Zn26ZrSe27 [F-43m]
functional: HSE06 hybrid DFT
calculated VBM–CBM gap: 0.1 eV

α-lithium aluminum oxide
functional: DFT (PBEsol)
total magnetic moment per atom: 0.0 Bohr magnetons per atom

LaBaH<sub>2</sub>OF [P4/nmm, no. 129]
functional: r2SCAN+rVV10
crystal density: 4.88 g/cc
E<sub>compound</sub> − E<sub>competing</sub> phases: 41 meV/atom
cohesive energy of the solid: 4.88 eV per atom

Tc<sub>3</sub>NbTi<sub>2</sub> [Cmmm, no. 65]
functional: r2SCAN meta-GGA
crystal density: 8.78 g/cc
E<sub>compound</sub> − E<sub>competing</sub> phases: 3 meV/atom
cohesive energy of the solid: 6.28 eV per atom
N(E<sub>F</sub>): 0.75 per eV per atom

Yb<sub>4</sub>BaTe<sub>5</sub> [R-3m, no. 166], (0001)-oriented surface
functional: r2SCAN+rVV10
surface energy γ: 1.0 J/m²

ScCoLa<sub>2</sub>O<sub>6</sub> [P2<sub>1</sub>/c, no. 14], (100)-oriented surface, spin-unpolarized
functional: r2SCAN meta-GGA
surface energy γ: 1.5 J/m²

LiPt5Cu3 [P-3m1]
functional: r2SCAN meta-GGA
ΔH<sub>f</sub>: -0.3 eV per atom

Ta<sub>17</sub>Se<sub>3</sub>S<sub>4</sub> [C2/m, no. 12]
functional: r2SCAN meta-GGA
volume per atom: 18 Å^3/atom

Ti<sub>5</sub>CN<sub>4</sub> [I4/m, no. 87]
functional: r2SCAN meta-GGA
ΔH<sub>f</sub>: -1.8 eV per atom

mercury(II) metavanadate [P-1, no. 2]
functional: r2SCAN+rVV10
volume per atom: 13 Å^3/atom
lab value: HgV2O6 (Pbca): volume 11.69 Å³/atom (293 K, diffraction)

CsCl-type MgPd [Pm-3m], (110) surface
functional: r2SCAN meta-GGA
work function φ: 4.1 eV

magnesium aluminate [P3m1, no. 156]
functional: r2SCAN meta-GGA
total magnetic moment per atom: 0.0 Bohr magnetons per atom

Cu<sub>2</sub>Ni<sub>2</sub>CsAs<sub>2</sub> [R-3m, no. 166]
functional: r2SCAN meta-GGA
total magnetic moment per atom: 0.0 Bohr magnetons per atom

Ga<sub>12</sub>Cd<sub>11</sub>Ag<sub>12</sub>EuTe<sub>36</sub> [Cm, no. 8], (11-1)-oriented surface
functional: r2SCAN+rVV10
surface energy γ: 0.5 J/m²

Be<sub>4</sub>MgN<sub>3</sub> [P-3m1, no. 164], spin-unpolarized
functional: r2SCAN meta-GGA
crystal density: 2.68 g/cc
cohesive energy of the solid: 4.92 eV per atom
N(E<sub>F</sub>): 0.095 per eV per atom

Ni<sub>2</sub>Ta<sub>3</sub>Si [Fd-3m, no. 227]
functional: r2SCAN meta-GGA
elastic shear modulus: 76 GPa
modulus of elasticity: 204 GPa